{"formula": "FeIr5", "sg": "Cmmm, #65", "case": "[100] axis strained uniaxially by +2.4%", "xc": "PBEsol+DMFT", "calculated energy gap [eV]": 0.00}
{"formula": "AgInSe2", "sg": "C2/m", "xc": "HSE06 hybrid DFT", "calculated energy gap [eV]": 0.96, "observed": "AgInSe2 (I-42d): band gap = 1.2 eV (powder, optical band gap)"}
{"formula": "Mg4STe3", "sg": "Cm, #8", "case": "(001) plane strained biaxially by +2%", "xc": "PBE0", "calculated energy gap [eV]": 3.25}
{"formula": "RbKPdBr4", "sg": "Pmmm, #47", "case": "pressure: 6 GPa", "xc": "r²SCANh", "calculated energy gap [eV]": 1.98}
{"formula": "Ti2SnC", "sg": "R3m, #160", "xc": "LAK", "calculated energy gap [eV]": 0.00}
{"formula": "Zr2Cu2GaAl", "sg": "P-6m2, #187", "xc": "HSE06 hybrid DFT", "calculated energy gap [eV]": 0.00}
{"formula": "B2 CoFe", "sg": "Pm-3m", "case": "+2.4% biaxial strain in the (110) plane", "xc": "GW (G0W0 from PBEsol)", "calculated energy gap [eV]": 0.00, "observed": "unstrained CoFe (phase not stated): band gap = 0 eV (metallic, no gap)"}
{"formula": "Sn3S2Se4", "sg": "P-3m1, #164", "case": "under biaxial strain of +4.5% in the (0001) plane, other dimensions fixed", "xc": "mTASK", "calculated energy gap [eV]": 1.74}
{"formula": "TaIrSi", "sg": "F-43m, #216", "case": "(001) plane strained biaxially by -0.75%", "xc": "WC", "calculated energy gap [eV]": 0.69}
{"formula": "CdIn2GeSbAs3", "sg": "Cm, #8", "xc": "r²SCAN0", "remark": "doubtful", "calculated energy gap [eV]": 0.96}
{"formula": "Ga2Al2N3As", "sg": "Pmm2, #25", "xc": "DFT-LDA", "calculated energy gap [eV]": 0.00}
{"formula": "1T-SnSe2", "sg": "P-3m1, #164", "xc": "HSE06+D3", "calculated energy gap [eV]": 1.45, "observed": "band gap = 1.31 eV (indirect absorption edge at 5-300 K)"}
{"formula": "Sc3In2GaN6", "sg": "P3m1, #156", "case": "+1.12% shear deformation between [1-100] and [0001]", "xc": "evGW@r²SCAN", "calculated energy gap [eV]": 2.34}
{"formula": "RuOF", "sg": "P3m1, #156", "xc": "PBEsol+DMFT", "calculated energy gap [eV]": 0.72}
{"formula": "GaAl4PSb4", "sg": "R3m, #160", "case": "under biaxial strain of +3% in the (0001) plane, other dimensions fixed", "xc": "HSE06 hybrid DFT", "calculated energy gap [eV]": 0.62}
{"formula": "Sc4PdAu3Ag4", "sg": "Imm2", "xc": "HSEsol", "calculated energy gap [eV]": 0.00}
{"formula": "SrCaZn", "sg": "P4/nmm, #129", "xc": "WC", "calculated energy gap [eV]": 0.00}
{"formula": "InGa7Se6S2", "sg": "P3m1, #156", "case": "pressure: 0.5 GPa", "xc": "DD-r²SCANH", "calculated energy gap [eV]": 2.10}
{"formula": "Ga3AlAs3Sb", "sg": "Amm2, #38", "xc": "r2SCAN meta-GGA", "calculated energy gap [eV]": 0.70}
{"formula": "Hf2CB", "sg": "I4_1/amd, #141", "case": "using the Hf2CN cell parameters", "xc": "HSE06 hybrid DFT", "calculated energy gap [eV]": 0.00}
{"formula": "Sc2GaAlN4", "sg": "P4mm, #99", "xc": "HSE06 hybrid DFT", "calculated energy gap [eV]": 1.38}
{"formula": "In4As3P", "sg": "Cm, #8", "xc": "DFT (PBEsol)", "calculated energy gap [eV]": 0.00}
{"formula": "KPN2", "sg": "Fd-3m, #227", "case": "using the RbPN2 cell parameters", "xc": "BLYP", "calculated energy gap [eV]": 2.38}
{"formula": "CdGa2Se2Te2", "sg": "C2", "xc": "HSE06 hybrid DFT", "calculated energy gap [eV]": 1.90}
{"formula": "SbN9", "sg": "R-3, #148", "case": "pressure: 8 GPa", "xc": "rVV10", "calculated energy gap [eV]": 1.91}
{"formula": "CdZnHg2STe3", "sg": "Amm2, #38", "case": "(001) plane strained biaxially by -0.8%", "xc": "HSE06 hybrid DFT", "calculated energy gap [eV]": 0.66}
{"formula": "double perovskite Ba2ScNbO6", "xc": "DFT-LDA", "calculated energy gap [eV]": 2.68}
{"formula": "CdIn2HfO6", "sg": "R3, #146", "xc": "HSE06 hybrid DFT", "calculated energy gap [eV]": 3.42}
{"formula": "AgInTe2O8", "sg": "C2/m, #12", "case": "(001) plane strained biaxially by -1.5%", "xc": "r²SCAN+SOC", "calculated energy gap [eV]": 0.37}
{"formula": "Rb2SrSnTe4", "sg": "I-42m, #121", "xc": "HSE06 hybrid DFT", "calculated energy gap [eV]": 2.02}
{"formula": "CdZnSeTe", "sg": "Pmm2, #25", "case": "(001) plane strained biaxially by +2%", "xc": "r2SCAN meta-GGA", "calculated energy gap [eV]": 1.05}
{"formula": "ZrWS4", "sg": "P-6m2", "xc": "HSE06+D3(BJ)", "calculated energy gap [eV]": 0.00}